DFT results

Mg2K2AsSb (P4mm, no. 99) | DFT-HSE06 | calculated smallest valence-to-conduction band gap at the same k-point: 1.791 eV
ZrCaP2O8 (P-3m1, no. 164) | DFT-PBEsol (remark: doubtful) | reciprocal of the direction-averaged inverse hole effective mass: 2.684 m_e
GaInO3 (R3c, no. 161), +1.5% (0001) biaxial strain, out-of-plane dimension fixed | SCAN+rVV10 | calculated smallest valence-to-conduction band gap at the same k-point: 2.138 eV; vs expt.: unstrained GaInO3 (β-Ga2O3 type, C2/m): band gap = 3.3 eV (approximate)
InRh4HfMg2 (P4/mmm, no. 123) | PET-OMat-S (machine-learned potential) | C44: 76.88 GPa | ν_H: 0.292 | longitudinal wave velocity of the polycrystalline aggregate: 4.926 km s⁻¹ | transverse wave speed c_T in a polycrystalline solid: 2.670 km s⁻¹ | Debye temperature derived from elastic moduli: 351.4 K
Td-WSe2 | rVV10 | energy relative to the 2H phase: 76.17 meV atom⁻¹
BaCa8As6 (R-3) | DFT (LDA) | CBM effective mass: 0.68 m_e
TiGeO4 (I-4m2, no. 119) | PET-OMAD-S+D3(BJ) (machine-learned potential) | cell volume per atom: 10.9 Å³/atom
BiNa2Cs (Pmmn, no. 59) | PET-MAD-S 1.6 (machine-learned potential) | cell volume per atom: 41.3 Å³/atom
Cd2Sn2SSe3 (R3m, no. 160), same cell size and shape as Sn2Ge2SSe3 | HSEsol (remark: doubtful: the gap is so narrow that the bands may be crossed or inverted) | calculated band gap E_g: 0.11 eV
RbBrCl2 (R-3m) | DFT-r2SCAN | C13: 5.10 GPa | C33: 38.47 GPa | C44: 6.08 GPa | ν_H: 0.302 | longitudinal wave velocity of the polycrystalline aggregate: 2.660 km s⁻¹ | transverse wave speed c_T in a polycrystalline solid: 1.417 km s⁻¹
Ni2AgAu3 (P4/mmm, no. 123) | DFT-PBEsol | softest optical mode frequency at q = 0 (negative if unstable): 58.97 cm-1
Ca2CdSO6 (R-3) | DFT-HSE06 | transverse wave speed c_T in a polycrystalline solid: 3.023 km s⁻¹ | Debye temperature derived from elastic moduli: 454.5 K
PtCl3I (C2/m, no. 12), +2.4% (001) biaxial strain, out-of-plane dimension fixed | HSE06+D3(BJ) | calculated band gap E_g: 1.25 eV
GaSc2YN4 (Pmm2, no. 25) | PET-OMAD-S (machine-learned potential) | G_Hill: 39.13 GPa | aggregate Young's modulus Y (VRH): 107.0 GPa | ν_H: 0.367 | longitudinal wave velocity of the polycrystalline aggregate: 6.470 km s⁻¹ | transverse wave speed c_T in a polycrystalline solid: 2.967 km s⁻¹ | Debye temperature derived from elastic moduli: 410.8 K
LiO (C2/m, no. 12), -2.4% axial strain in the [010] direction | SCAN | strain energy: 1.554 meV atom⁻¹ | σ (uniaxial, tension positive): -2.176 GPa
CuInSnS4 (I-4) | DFT-PBEsol | formation energy per atom: -0.45 eV/atom
LaRuAsO (P4/nmm) | HISS+SOC | calculated band gap E_g: 0.00 eV
Sr2Zn2GeSn (P-6m2) | DFT-PBEsol | near-Fermi-level density of states (DOS, window half-width ≈ 0.2 eV): 0.291 states/eV per atom | G_Hill: 32.04 GPa | aggregate Young's modulus Y (VRH): 77.95 GPa | C11: 112.0 GPa | C12: 27.83 GPa | C13: 28.29 GPa
Al2InN3 (P-3m1, no. 164), +1% axial strain in the [1-100] direction | DFT-PBEsol | cell volume per atom: 9.8 Å³/atom
Al2GaN3 (Imm2, no. 44), biaxially strained by -1% in the (001) plane | DFT-r2SCAN | a-axis lattice constant: 3.090 Å | length of lattice vector b: 9.271 Å | c-axis lattice parameter: 4.455 Å | density: 4.312 g/cm3 | avg. NN distance r_NN: 1.890 Å | minimum distance from N to its nearest neighbors: 1.878 Å
InCu3 (Pm-3m, no. 221) | DFT-r2SCAN | cell volume per atom: 13.8 Å³/atom
Al3CoNb3Si2 (P-62m, no. 189) | DFT (LDA) | near-Fermi-level density of states (DOS, window half-width ≈ 0.2 eV): 0.438 states/eV per atom
sphalerite-type CdTe | sX-LDA | calculated smallest valence-to-conduction band gap at the same k-point: 1.180 eV; vs expt.: band gap = 1.5 eV (zinc blende)
MgSe (P4/nmm, no. 129) | HSE06+D3 | cell volume per atom: 23.6 Å³/atom
CuYP (P-6m2, no. 187) | DFT (LDA) | cell volume per atom: 16.6 Å³/atom
Ge2SiC (P-4m2, no. 115), +2.25% axial strain in the [110] direction | MS2 | calculated band gap E_g: 0.00 eV
HfSiO4 (I4_1/amd, no. 141), biaxially strained by -2% in the (110) plane | r2SCAN0 | cell volume per atom: 10.5 Å³/atom; vs expt.: unstrained HfSiO4 (I41/amd): volume = 10.73 Å³/atom (diffraction)
Pb2ScLiO6 (R3, no. 146), uniaxial [11-20] strain of +1.6%, laterally clamped | DFT-PBEsol (remark: doubtful) | ε_s: 19.6
HgZn7S8 (P3m1) | DFT-r2SCAN | softest optical mode frequency at q = 0 (negative if unstable): 22.51 cm-1 | orientation-averaged phonon thermal conductivity at 300 K: 4.638 W/(m·K) | κ_L (⊥ c, 300 K): 6.043 W/(m·K) | average κ_L at 300 K (isotopically pure): 4.893 W/(m·K)
Zr4N (Cmmm, no. 65) | DFT-r2SCAN | near-Fermi-level density of states (DOS, window half-width ≈ 0.2 eV): 0.586 states/eV per atom
Ti2Co2Al (Immm) | PET-OMat-S (machine-learned potential) | formation energy per atom: -0.44 eV/atom
Hf3Te2 (I4/mmm, no. 139), +3% axial strain in the [100] direction | SCAN+rVV10 | calculated band gap E_g: 0.00 eV